First-principles data

PBEsol gives L10 FeNi a magnetic moment of 1.57 μB/atom. Experimentally, Fe0.5Ni0.5 (alloy, Fm-3m) has a saturation moment per atom of 1.65 μB (magnetisation).
PBE gives HfMo3O8 [Immm, no. 71] a magnetic moment of 0.50 μB/atom.
PBEsol gives ε-HFeO2 [Pmn21, no. 31] a magnetic moment of 0.25 μB/atom.
rev-vdW-DF2 predicts that NiPS3 [C2/m, no. 12] (-0.5% isotropic strain within the (001) plane) has a magnetic moment of 0.00 μB/atom.
AM05 predicts that BaMnSb2 [I4/mmm, no. 139] has a magnetic moment of 0.00 μB/atom.
optB88-vdW predicts that BaVSe3 [P63/mmc] (spins ferromagnetic) has a magnetic moment of 0.17 μB/atom.
r²SCAN predicts that CdCu2O3 [P3m1, no. 156] has a magnetic moment of 0.33 μB/atom.
PBE predicts that MnOsPtGa [R3m, no. 160] has a magnetic moment of 0.00 μB/atom.
r²SCAN predicts that CuZn3O4 [C2/m, no. 12] (-0.5% isotropic strain within the (001) plane) has a magnetic moment of 0.12 μB/atom.
PBE gives Mn15Fe8B6 [Fm-3m, no. 225] a magnetic moment of 0.66 μB/atom.
PBE+U predicts that NaAgMnO2 [Cccm, no. 66] has a magnetic moment of 0.00 μB/atom.
PBE+U predicts that Mg2VFe3O8 [C2/m, no. 12] has a magnetic moment of 0.21 μB/atom.